Simulation summary

r²SCAN predicts that PtPdNi2Si2 (space group P4mm) has a cell parameter a of 3.543 angstrom, a length of lattice vector c of 6.020 angstrom, a ρ_calc of 10.44 g/cc and an average nearest-neighbor distance of 2.319 angstrom. r²SCAN predicts that CaMg2Bi2 (space group P-3m1) (at 1 GPa) has a cell parameter a of 4.712 angstrom, a length of lattice vector c of 7.632 angstrom, a ρ_calc of 5.734 g/cc, an average nearest-neighbor distance of 2.974 angstrom, a shortest Ca–neighbor distance in the first coordination shell of 3.286 angstrom and a longest center-to-vertex distance in the Ca coordination polyhedron of 3.286 angstrom. Experiment gives CaMg2Bi2 (Al2CaSi2 type, P-3m1) at ambient pressure a density of 5.8 g/cm³ (direct density measurement). Experiment gives CaMg2Bi2 (CaAl2Si2 type, trigonal, P-3m1) at ambient pressure a = 4.733, c = 7.678 Å (300 K, neutron powder diffraction). r²SCAN gives ordered MgZn0.5Cd0.5PtO4 (space group Imm2) (-1% uniaxial strain along [010]) a cell parameter a of 6.022 angstrom, a b lattice parameter of 6.165 angstrom, a length of lattice vector c of 8.719 angstrom, a ρ_calc of 7.638 g/cc, an average nearest-neighbor distance of 2.008 angstrom and a shortest Mg–neighbor distance in the first coordination shell of 2.024 angstrom. r²SCAN predicts that Pt4NbV3 (space group I4/mmm) has a cell parameter a of 5.426 angstrom, a length of lattice vector c of 7.920 angstrom, a ρ_calc of 14.61 g/cc and an average nearest-neighbor distance of 2.713 angstrom. r²SCAN gives orthorhombic SrCuO2 (-2% biaxial strain in the (010) plane) a cell parameter a of 3.525 angstrom, a b lattice parameter of 16.34 angstrom, a length of lattice vector c of 3.853 angstrom, a ρ_calc of 5.482 g/cc, an average nearest-neighbor distance of 2.055 angstrom and a shortest O–neighbor distance in the first coordination shell of 1.898 angstrom. Measurements on SrCuO2 (orthorhombic zigzag-chain, Cmcm) find a = 3.577, b = 16.342, c = 3.918 Å (single crystal, Cmcm setting, on the paper's own axes). Measurements on unstrained SrCuO2 (Cmcm) find a density of 5.32 g/cm³ (single crystal, X-ray density). GGA-PBEsol gives TiRuFeAl (space group I-4m2) a cell parameter a of 4.179 angstrom, a length of lattice vector c of 5.912 angstrom, a ρ_calc of 7.454 g/cc, an average nearest-neighbor distance of 2.559 angstrom and an average bond length from Ru to its 8 closest atoms of 2.560 angstrom. HSE predicts that InTaO4 (space group Cmmm) has a cell parameter a of 6.747 angstrom, a b lattice parameter of 6.998 angstrom, a length of lattice vector c of 3.140 angstrom, a ρ_calc of 8.059 g/cc, an average nearest-neighbor distance of 2.001 angstrom and a shortest In–neighbor distance in the first coordination shell of 2.117 angstrom. HSE gives MgSe2 (space group R-3m) a cell parameter a of 4.184 angstrom, a length of lattice vector c of 14.72 angstrom, a ρ_calc of 4.069 g/cc, an average nearest-neighbor distance of 2.486 angstrom, a shortest Se–neighbor distance in the first coordination shell of 2.363 angstrom and a longest center-to-vertex distance in the Se coordination polyhedron of 2.363 angstrom. r²SCAN predicts that Ti2CuAl3 (space group R-3m) has a cell parameter a of 5.151 angstrom, a length of lattice vector c of 11.85 angstrom, a ρ_calc of 4.396 g/cc, an average nearest-neighbor distance of 2.605 angstrom, a shortest Al–neighbor distance in the first coordination shell of 2.472 angstrom and a longest center-to-vertex distance in the Al coordination polyhedron of 2.576 angstrom. r²SCAN gives Au4Zn2Al (space group I4/mmm) a cell parameter a of 6.005 angstrom, a length of lattice vector c of 6.620 angstrom, a ρ_calc of 13.16 g/cc and an average nearest-neighbor distance of 2.692 angstrom. r²SCAN gives BaCu2GeS4 (space group P3121) (at 2 GPa) a cell parameter a of 6.164 angstrom, a length of lattice vector c of 15.32 angstrom, a ρ_calc of 4.598 g/cc, an average nearest-neighbor distance of 2.356 angstrom, a shortest Ba–neighbor distance in the first coordination shell of 3.124 angstrom and a longest center-to-vertex distance in the Ba coordination polyhedron of 3.955 angstrom. In experiments on BaCu2GeS4 (P3121) at ambient pressure, a = 6.209 Å (single crystal, 296 K, single-crystal X-ray diffraction). In experiments on BaCu2GeS4 (trigonal) at ambient pressure, the density is 4.32 g/cm³ (experimental density). HSE gives Ba3Ca3Bi2SbH3 (space group R32) (at 8 GPa) a cell parameter a of 8.674 angstrom, a length of lattice vector c of 13.52 angstrom, a ρ_calc of 6.080 g/cc, an average nearest-neighbor distance of 2.568 angstrom, a shortest Sb–neighbor distance in the first coordination shell of 2.870 angstrom and a longest center-to-vertex distance in the Sb coordination polyhedron of 2.870 angstrom. r²SCAN+D3(BJ) predicts that ordered BiSbS0.5Se0.5Te2 (space group Cm) has a cell parameter a of 20.25 angstrom, a b lattice parameter of 4.236 angstrom, a length of lattice vector c of 7.340 angstrom, a ρ_calc of 6.822 g/cc, an average nearest-neighbor distance of 2.907 angstrom and a β (conventional cell) of 97.21 degrees. GGA-PBEsol gives Rb2HgO2 (space group I4/mmm) (-2% biaxial strain in the (110) plane) a cell parameter a of 4.105 angstrom, a length of lattice vector c of 13.92 angstrom, a ρ_calc of 5.718 g/cc, an average nearest-neighbor distance of 2.254 angstrom, a shortest Rb–neighbor distance in the first coordination shell of 2.678 angstrom and a longest center-to-vertex distance in the Rb coordination polyhedron of 2.970 angstrom. Experiment gives unstrained Rb2HgO2 (I4/mmm) a = 4.13, c = 14.19 Å (diffraction). r²SCAN predicts that CaPtSiGe2 (space group I4mm) (+1.2% biaxial strain in the (110) plane) has a cell parameter a of 4.375 angstrom, a length of lattice vector c of 10.03 angstrom, a ρ_calc of 7.066 g/cc, an average nearest-neighbor distance of 2.583 angstrom, a shortest Pt–neighbor distance in the first coordination shell of 2.335 angstrom and a longest center-to-vertex distance in the Pt coordination polyhedron of 2.516 angstrom. r²SCAN gives Y2O2Se (space group P-3m1) a cell parameter a of 3.832 angstrom, a length of lattice vector c of 6.805 angstrom, a ρ_calc of 5.540 g/cc, an average nearest-neighbor distance of 2.415 angstrom, a shortest O–neighbor distance in the first coordination shell of 2.276 angstrom and a longest center-to-vertex distance in the O coordination polyhedron of 2.284 angstrom.